crystal & symmetry & case & theory & remark & result & measured \\
\hline
PdSnSb$_{2}$ & R3m & - & DFT-LDA & - & volume 29.7 Å³ per atom & - \\
NbW$_{2}$S$_{6}$ & - & atomically thin sheet, uniaxial strain ε$_{xx}$ = -1.2%, x ∥ shortest lattice vector & DFT-LDA & - & work function 5.99 eV & - \\
GeSiO4 & P321 & P321 order with 62% unlike pairs & DFT (PBEsol) & - & volume 16.7 Å³ per atom & - \\
InGa$_{3}$Se$_{4}$ & P3m1 & - & rVV10 & without LO-TO splitting & top optical phonon 281 cm⁻¹ & - \\
lead chloride & - & atomically thin sheet & DFT (PBE) & - & ionization potential 7.34 eV & - \\
VWC$_{2}$ & Pmm2 & - & DFT (r2SCAN) & - & density of states within about 0.2 eV of the Fermi level 0.728 states/eV per atom; mean Fermi velocity 2.995 10⁵ m/s & - \\
HfTiO$_{2}$S$_{2}$ & Cmmm & - & MACE-MPA-0 (machine-learned potential) & - & shear modulus (Hill average) 50.15 GPa; Young's modulus (Hill average) 130.2 GPa & - \\
Cd$_{2}$ZnTe$_{3}$ & I$\bar{4}$m2 & - & Stillinger-Weber (force field) & - & volume 32.0 Å³ per atom & - \\
CsO$_{3}$Cl & P2$_{1}$/m & - & MACE-MPA-0 (machine-learned potential) & - & volume 24.0 Å³ per atom & CsO3Cl (R3m): volume = 19.67 Å³/atom (298 K, diffraction) \\
Ag$_{2}$AlInTe$_{4}$ & I$\bar{4}$ & (001) in-plane biaxial strain of -1.6% & DFT (r2SCAN) & - & volume 32.0 Å³ per atom & - \\
beryllium & Im$\bar{3}$m & - & DFT (PBEsol) & - & bulk modulus 126 GPa & Be (hexagonal close-packed (alpha), P63/mmc): bulk modulus = 109.9 GPa (300 K, synchrotron x-ray diffraction in diamond anvil cell) \\
Mg$_{2}$CdZn$_{2}$O$_{5}$ & R3m & +2% [11$\bar{2}$0] uniaxial strain & DFT (PBE) & - & mean electron mass 0.21 electron masses & - \\